Computed values

Crystal	Symmetry	System	Functional	Result	lab value
h-BN	P63/mmc	+1% uniaxial strain along [1-100]	rev-vdW-DF2	volume 9.0 Å³/atom	unstrained BN (P63/mmc): volume 9.04 Å³/atom (diffraction)
hexagonal LaCrGe3	P6_3/mmc	-	WC	energy of formation -0.51 eV/atom	-